First-principles data

DFT-HSE06 run on LiSbTe2 (space group #166) finished: calculated smallest direct gap = 1.18 eV, calculated SOC-corrected band gap = 0.84 eV
DFT-HSE06 run on Mg3SeS2 (space group #164) finished: calculated smallest direct gap = 3.93 eV, calculated SOC-corrected band gap = 2.82 eV
DFT-HSE06 run on CaRhAgH6 (space group F-43m) finished: calculated smallest direct gap = 4.64 eV
DFT-HSE06 run on Ca3MgSe4 (space group #65) finished: calculated smallest direct gap = 3.11 eV, calculated SOC-corrected band gap = 2.97 eV
DFT-HSE06 run on MgZrN2 (space group #141) finished: calculated smallest direct gap = 1.60 eV, calculated SOC-corrected band gap = 1.57 eV
DFT-HSE06 run on Cs2CaTe2 (space group #72) finished: calculated smallest direct gap = 3.25 eV, calculated SOC-corrected band gap = 2.85 eV, mass per unit volume = 3.66 g/cm3, ΔE vs. competing phases = 28 meV per atom
DFT-HSE06 run on Cd4SiS6 (space group #9) finished: calculated smallest direct gap = 2.56 eV, calculated SOC-corrected band gap = 2.55 eV, mass per unit volume = 4.27 g/cm3, ΔE vs. competing phases = 5 meV per atom [expt.: band gap 2.75 eV (monoclinic), density 4.446 g/cm³ (monoclinic, calculated from lattice parameters)]
DFT-HSE06 run on RbVN2 (space group I-42d) finished: calculated smallest direct gap = 1.54 eV
DFT-HSE06 run on ZrS3 (space group P21/m) finished: calculated smallest direct gap = 2.05 eV [expt.: smallest direct gap 2.57 eV (ZrSe3 type, single crystal, E perpendicular to b, optical absorption)]
DFT-HSE06 run on BaGa2As2 (space group #14) finished: calculated smallest direct gap = 1.83 eV, calculated SOC-corrected band gap = 1.70 eV, mass per unit volume = 5.44 g/cm3, ΔE vs. competing phases = -24 meV per atom [expt.: BaGa2As2 (phase not stated): density 5.53 g/cm³ (200 K, calculated from X-ray cell)]
DFT-HSE06 run on zircon-type ScVO4 (space group #141) finished: calculated smallest direct gap = 4.25 eV, mass per unit volume = 3.79 g/cm3, ΔE vs. competing phases = -18 meV per atom [expt.: optical gap 3.49 eV (77 K, lowest band of the luminescence excitation spectrum), density 3600 kg/m³]
DFT-HSE06 run on Ba3Ti2O7 (space group I4/mmm) finished: calculated smallest direct gap = 3.45 eV, mass per unit volume = 6.07 g/cm3, ΔE vs. competing phases = 20 meV per atom
DFT-HSE06 run on GaSbO4 (space group #65) finished: calculated smallest direct gap = 2.99 eV, calculated SOC-corrected band gap = 3.00 eV
DFT-HSE06 run on BaV2O6 (space group #21) finished: calculated smallest direct gap = 4.37 eV
DFT-HSE06 run on LaMgH5 (space group #63) finished: calculated smallest direct gap = 2.69 eV, calculated SOC-corrected band gap = 2.43 eV
DFT-r2SCAN run on Li2ZrN2 (space group #164) finished: calculated smallest direct gap = 2.80 eV
DFT-HSE06 run on Ba2SiS4 (space group #11) finished: calculated smallest direct gap = 4.16 eV, calculated SOC-corrected band gap = 4.12 eV
DFT-HSE06 run on Sc2SnSe4 (space group Fd-3m) finished: calculated smallest direct gap = 1.35 eV, calculated SOC-corrected band gap = 1.13 eV
DFT-HSE06 run on CdGaSbTe (space group I212121) finished: calculated smallest direct gap = 1.05 eV, calculated SOC-corrected band gap = 0.81 eV
DFT-r2SCAN run on Sc3GaO6 (space group R-3) finished: calculated smallest direct gap = 5.06 eV
DFT-HSE06 run on Sr(N3)2 (space group Fddd) finished: calculated smallest direct gap = 5.04 eV, calculated SOC-corrected band gap = 4.97 eV
DFT-HSE06 run on AgCd2GaO4 (space group #121) finished: calculated smallest direct gap = 1.24 eV, calculated SOC-corrected band gap = 1.06 eV
HSEsol run on Bi11In20SbSe48 (space group F222) finished: calculated smallest direct gap = 1.77 eV, calculated SOC-corrected band gap = 1.37 eV, mass per unit volume = 6.38 g/cm3, ΔE vs. competing phases = 89 meV per atom
DFT-HSE06 run on Ba2Sn3S8 (space group C2/m) finished: calculated smallest direct gap = 2.22 eV, calculated SOC-corrected band gap = 1.95 eV, mass per unit volume = 4.10 g/cm3, ΔE vs. competing phases = 57 meV per atom